First-principles data

Compound; Space group; Case; Theory; Remark; Result; lab value
LuF3; P-3c1; +3.6% uniaxial strain along [0001]; MACE-MPA-0 (machine-learned potential); -; volume 11 Å³ per atom; -
Bi2Sb2Se3STe2; R3m; -; r2SCAN+rVV10; -; harmonic average of the effective mass of holes over crystal directions 0.149 m₀; -
cubic CoNiSi; F-43m; -; GGA-PBEsol; -; "N(E) within ~0.2 eV of E_F 1.542 states/eV per atom; ⟨v_F⟩ 1.946 10⁵ m/s; spin polarisation near the Fermi level -60.68 %; VRH shear modulus G 15.81 GPa; C11 195.0 GPa; C12 167.7 GPa"; -
tetragonal Ni5Pd3; I4/mmm; ε_biax = +0.5% in the (001) plane; MEAM (force field); -; volume 13 Å³ per atom; -
HfZrP2Br2; -; sheet, on the lattice of HfZrP2Cl2; GGA-PBE; doubtful; harmonic average of the effective mass of holes over crystal directions 0.726 m₀; -
TiTaS4; P-6m2; -; PBE+D3(BJ); -; volume 19 Å³ per atom; -
rhombohedral MnOsPtGa; R3m; -; PET-OMat-S (machine-learned potential); -; "VRH shear modulus G 71.56 GPa; Young's modulus E in the Hill approximation 192.1 GPa; C11 326.3 GPa; C12 153.4 GPa; C13 128.7 GPa; C33 352.5 GPa"; -
orthorhombic B5N3As2; Imm2; -; PET-OMat-S (machine-learned potential); -; volume 9 Å³ per atom; -
orthorhombic Ge2N2O; Cmc21; uniaxially strained by -1% along [001]; vdW-DF-C09; -; volume 13 Å³ per atom; unstrained Ge2N2O (Cmc21): volume = 13.68 Å³/atom (diffraction)
trigonal silicon carbide; P3m1; ε_biax = +3% in the (10-10) plane; PBE+D3(BJ); -; m_e* 0.36 m₀; unstrained SiC (α, wurtzite, P63mc): electron mass = 0.6 m_e
trigonal SnTiTe4; P-3m1; at p = 1.5 GPa; DFT-LDA; -; volume 26 Å³ per atom; -
trigonal Co3In2; P-3m1; -; GGA-PBE; not the ground state; formation energy per atom 0.2 eV/atom; -
antifluorite magnesium germanide; -; -; GW (G0W0@PBE); -; calculated minimum vertical band gap 1.584 eV; smallest direct gap = 1.64 eV (antifluorite, E0 transition at k = 0, tentative assignment, electroreflectance)
hexagonal NiBNP; P-6m2; +2.4% (0001) biaxial strain, out-of-plane dimension fixed; DFT-LDA; -; "N(E) within ~0.2 eV of E_F 0.562 states/eV per atom; E_strain 28.39 meV atom⁻¹; mean biaxial stress (tension positive) 14.10 GPa"; -
HfSiO4; F-43m; -; GGA-PBEsol; -; "lowest zone-centre optic mode frequency (negative when imaginary) 54.29 cm-1; ⟨ε_∞⟩ 2.243"; HfSiO4 (phase not stated): electronic permittivity = 3.8
monoclinic ordered Sn0.5Ge0.25Si0.25; Pm; -; GGA-PBE; -; formation energy per atom 0.1 eV/atom; -